| compound | symmetry | case | experiment | functional | remark | result |
|---|---|---|---|---|---|---|
| Al2Li3Pd3 | #25 | - | - | LAK | - | DOS near E_F (about ±0.4 eV) 0.373 states/eV per atom |
| BrCsI5RbSi | #44 | (010) facet, d_slab = 11.9 Å | - | LDA | - | conduction band minimum below the vacuum level 5.6 eV |
| Pt2GeSi | P21/m | (010) surface, 3.6 Å film | - | PBEsol | - | mean nearest-neighbor separation 2.421 angstrom; slab thickness between the outermost nuclei 3.008 angstrom; separation of the closest pair of atoms 2.384 angstrom |
| BiSbSnTe4 | #160 | ultrathin sheet, 1 layer thick | - | LDA | - | cleaving energy 0.3 J m⁻² |
| rocksalt CTa | #225 | (001) facet, d_slab = 4.4 Å | - | PBEsol | - | DOS near E_F (about ±0.2 eV) 0.365 states/eV per atom |
| N3Ta2W | #189 | (10-10) facet, d_slab = 4.5 Å | - | PBE | - | DOS near E_F (about ±0.2 eV) 0.652 states/eV per atom |
| t-O2Zr | - | N on the O site (N_O), substituted fraction x = 1/16 | - | PBEsol | doubtful: the cells may differ in a second way, such as a distortion that only some of them made, so their differences needn't come from the stated change | cell length c 5.170 angstrom; per-atom volume change ΔV/V_0 2.075 % |
| Al3CoIrNi | #99 | Ge on the Al site (Ge_Al) (next to 6 Al, 4 Ir and 4 Ni), dopant: Ge, 16.7% | - | r2SCAN | - | DOS near E_F (about ±0.4 eV) 0.288 states/eV per atom; electron spin polarization in an energy window around E_F 1.89 %; net spin magnetic moment per cell 1.729 μ_B; maximum local spin moment 0.877 μ_B |
| alpha-GeSe | - | ultrathin sheet, 1 layer thick | GeSe (Pnma): smallest direct gap = 1.52 eV (nanostructure, 4 layers, diffuse reflectance) | HSE06@PBE | - | calculated min. direct gap 1.617 eV |
| O3W | #113 | - | O3W (P21/c): band gap = 2.8 eV (approximate) | r2SCAN | - | calculated width of the largest electronic gap close to E_F 1.499 eV; calculated highest occupied to lowest unoccupied eigenvalue gap 1.499 eV |
| ordered ZnS0.8Se0.2 | #160 | (11-20) facet, d_slab = 7.8 Å | - | PW91 | doubtful: it includes the strain energy of another functional's geometry | E_surf 0.5 J m⁻² |
| C2HfSi | #160 | (11-20) facet, d_slab = 8.2 Å | - | HSE06@PBE | - | calculated min. direct gap 1.597 eV |
| Ni2In3 | P-3m1 | (10-10) surface, 11.5 Å film | - | PBE+D2 | doubtful: it includes the strain energy of another functional's geometry | E_surf 1.7 J m⁻² |
| GaAlSb2 | Pmc21 | (010) surface, 22.5 Å film | - | r2SCAN | - | E_surf 0.6 J m⁻² |
| ordered Sn0.25Ge0.75 | #164 | (10-10) facet, H-terminated 14.4 Å slab | - | PBEsol | - | conduction band minimum below the vacuum level 4.1 eV |
| HgTe | - | (110) film, about 7 Å thick, with Se for the outermost Te | - | r2SCAN | - | calculated min. direct gap 0.660 eV |